Simulation summary

At the PET-OMat-S (machine-learned potential) level, trigonal Te (space group P3_221) shows a lowest optical phonon at the zone centre (negative if imaginary) of 78.72 cm⁻¹.
At the MACE-MPA-0 (machine-learned potential) level, Mn3CrO8 (space group C2/m) shows a bulk modulus of 182 GPa.
According to GGA-PBEsol, Ga4CdZnSe8 (space group C2) has a formation energy of -0.60 eV per atom.
According to LDA (VWN), monoclinic HfO2 (space group P2_1/c) (-1.5% isotropic strain within the (100) plane) has a mean electron effective mass of 1.51 electron masses.
According to WC, alpha′-Ag3In (space group Pm-3m) (+1.6% biaxial strain in the (111) plane, other dimensions held) (remark: doubtful) has a density of states within about 0.2 eV of the Fermi level of 0.326 states/eV per atom.
At the PET-OMAD-S (machine-learned potential) level, W2NbSi6 (space group C222) shows a volume of 13.6 Å³ per atom.
According to MACE-MPA-0 (machine-learned potential), Ag2GaAlO4 (space group P-6m2) has a formation energy of -1.73 eV per atom.
According to RPBE, Ni3Cu3Sn2 (space group Amm2) (-1.2% biaxial strain in the (100) plane) has a density of states within about 0.2 eV of the Fermi level of 0.558 states/eV per atom.
Measurements on Sb2Te3 (R-3m) find a volume of 31.97 Å³/atom (302 K, diffraction). According to r²SCAN+D4, Sb2Te3 (space group R-3m) has a volume of 33.0 Å³ per atom.
At the revPBE level, Ti4Zr5HfSi6 (space group Amm2) (remark: doubtful: it includes the strain energy of another functional's geometry) shows a formation energy of -0.85 eV per atom.
At the GGA-PBEsol level, Al3GaS6 (space group R-3) shows a formation energy of -0.96 eV per atom.
According to GGA-PBE, Ga6AsN5 (space group P31m) (-0.8% isotropic strain within the (0001) plane) has a volume of 13.2 Å³ per atom.
At the GGA-PBEsol level, L12 Cu3Pd (remark: doubtful) shows a mean Fermi velocity of 6.179 10⁵ m/s.
At the PET-OMat-S (machine-learned potential) level, FePtPdNi (space group Pmmm) (-2.4% biaxial strain in the (100) plane) shows a volume of 13.0 Å³ per atom.
According to LDA+SOC, WC-type NbN (space group P-6m2) (-1% biaxial strain in the (0001) plane) has a density of states within about 0.2 eV of the Fermi level of 0.116 states/eV per atom.
At the GGA-PBE level, RhSr2O2S2 (space group Imm2) shows a net magnetic moment of 0.11 μB per atom.
When GeTe (Fm-3m) is measured, the volume is 26.81 Å³/atom (diffraction). According to optB88-vdW, α-GeTe has a volume of 28.5 Å³ per atom.
According to SCAN, AlBNP (space group P-6m2) (+1.5% isotropic strain within the (0001) plane) has a theoretical band gap of 0.70 eV.
According to GGA-PBE, MnCoAs2 (space group Pmn2_1) (8 GPa) has a longest distance from Co to its first shell of neighbours of 2.857 Å and a change in volume of -5.153 %.
As measured, HgCsF3 (Pm-3m) has a volume of 19.09 Å³/atom (diffraction). At the GGA-PBEsol level, cubic perovskite HgCsF3 shows a volume of 19.2 Å³ per atom.
According to WC, PbCdH4 (space group P4/mmm) (at 6 GPa) has a density of states within about 0.2 eV of the Fermi level of 0.102 states/eV per atom.
According to PET-MAD-S 1.6 (machine-learned potential), W4K3O12 (space group Im-3m) (+1% strain applied along the [001] axis) has an energy relative to the unstrained cell of 1.425 meV/atom and a uniaxial stress, positive in tension of 3.632 GPa.
In experiments on unstrained SiC (8-layer polytype, P63mc), the volume is 10.34 Å³/atom (diffraction). According to Tersoff (force field), 8H-SiC (space group P63mc) (+0.8% uniaxial strain along [1-100]) has a volume of 10.1 Å³ per atom.
According to GGA-PBEsol, Zr3HfO8 (space group P-42m) (+2% isotropic strain within the (001) plane) has a lattice constant a of 5.162 Å, a lattice constant c of 5.122 Å, a density of 7.059 g/cm³, a mean distance to the nearest neighbour of 2.082 Å, a shortest distance from Zr to its first shell of neighbours of 2.095 Å and a strain normal to the (001) plane of -0.823 %.
At the WC level, a sheet of Sn2SSe shows an electron affinity of 3.42 eV.
According to r2SCAN meta-GGA, KF (space group Fm-3m) (remark: doubtful) has a hole mass (harmonic mean over directions) of 2.893 m_e.
At the GFN1-xTB (tight binding) level, TiS2 (space group P-3m1) (-3% isotropic strain within the (0001) plane) (remark: doubtful: it relaxed to a cell whose proportions differ from the given one's by over 8%) shows a lowest optical phonon at the zone centre (negative if imaginary) of 239.4 cm⁻¹.
According to MACE-MPA-0+D3(BJ) (machine-learned potential), BiSbS3 (space group R3m) (-1.5% strain applied along the [1-100] axis) has a volume of 24.7 Å³ per atom.
According to GGA-PBE, CuFe2LiO6 (space group R32) (remark: not the ground state; doubtful) has a density of states within about 0.2 eV of the Fermi level of 0.461 states/eV per atom and a spin polarisation near the Fermi level of -77.54 %.
According to SevenNet-l3i5 (machine-learned potential), InZnScO4 (space group R3m) has a lowest optical phonon at the zone centre (negative if imaginary) of 78.64 cm⁻¹.
At the GGA-PBE level, HAuO2 (space group Pa-3) shows a theoretical band gap of 0.00 eV.
According to PET-MAD-S 1.6 (machine-learned potential), Cu2Zn (space group I4/mmm) (+2% biaxial strain in (001), no Poisson relaxation) (remark: without LO-TO splitting) has a highest zone-center phonon frequency of 185 cm⁻¹.